According to PET-MAD-S 1.6 (machine-learned potential), GaAl5P3As3 (Cm, monoclinic) has a bulk modulus of 73 GPa.
According to AM05, AlBN2 (P3m1) (at 8 GPa) (remark: without LO-TO splitting) has a highest zone-center phonon frequency of 1048 cm-1.
In the lab, unstrained PbTe (rocksalt, Fm-3m) shows a smallest direct gap of 0.32 eV (300 K, direct). At the GW (G₀W₀@PBE) level, B1 PbTe (+2% axial strain in the [001] direction) shows a calculated smallest direct gap of 1.163 eV.
According to HSE06@PBE, ordered Sn0.125Si0.875C (P3m1, trigonal) has a calculated smallest direct gap of 3.569 eV.
Experimentally, Ni2In3 (P-3m1) at ambient pressure has a volume of 17.65 Å³/atom (diffraction). At the DFT-LDA level, Ni2In3 (P-3m1, trigonal) (6 GPa) shows a volume of 16.2 Å³/atom.
Measurements on unstrained FeSO4 (Pnma) find a volume of 11.81 Å³/atom (293 K, diffraction). At the DFT (PBE) level, α-FeSO4 (+2.4% axial strain in the [100] direction) shows a volume of 12.1 Å³/atom.
According to r2SCAN meta-GGA, In4PAs2Sb (P3m1, trigonal) has a lowest optical phonon at the zone centre (negative if imaginary) of 31.34 cm⁻¹.
According to DFT (PBE), ordered CdS0.25Se0.75 (Cm, monoclinic) has a formation energy of -0.62 eV/atom.